MnN2Pd in I-42d, -2.4% uniaxial strain along [100] / r2SCAN / volume: 11.1 Å³/atom
VGaGe in P3112 / PET-OMat-S (machine-learned potential) / volume: 15.0 Å³/atom
alpha-nitrogen (N) / PET-OMat-S+D3(BJ) (machine-learned potential) / volume: 20.7 Å³/atom
Li4OS5Sn2 in Cm / PBEsol / volume: 19.5 Å³/atom
PoTi in P63/mmc / PET-MAD-S 1.6 (machine-learned potential) / volume: 24.0 Å³/atom; vs experimental value: volume 22.66 Å³/atom (diffraction)
Cd7S2Se2Te3 in C2/m / r2SCAN / volume: 24.5 Å³/atom
barium iron tantalate in P4/mmm, -0.8% biaxial strain in the (001) plane / PBEsol (remark: not the ground state) / volume: 13.0 Å³/atom
LiRhSe2 in P-3m1, at 4 GPa / SCAN+rVV10 / volume: 16.7 Å³/atom
CaMgO8Y2 in Cm / MACE-MPA-0 (machine-learned potential) / volume: 13.6 Å³/atom
RhTeZn in F-43m, -2.4% biaxial strain in the (110) plane / r2SCAN / volume: 18.9 Å³/atom
FeMn in R-3m / PBEsol (remark: not the ground state; doubtful) / volume: 10.2 Å³/atom
AsNbSn in P4/nmm / vdW-DF3-opt1 / volume: 19.7 Å³/atom
Cu3In2Ge in Amm2 / PBEsol / volume: 16.2 Å³/atom
kesterite copper zinc tin sulfide / r2SCAN / volume: 19.8 Å³/atom; vs experimental value: volume 20.02 Å³/atom (293 K, diffraction)
Ca5Cd in C2/m / r2SCAN+SOC / volume: 38.1 Å³/atom
Ba2MgP2 in Cmc21 / r2SCAN / volume: 30.6 Å³/atom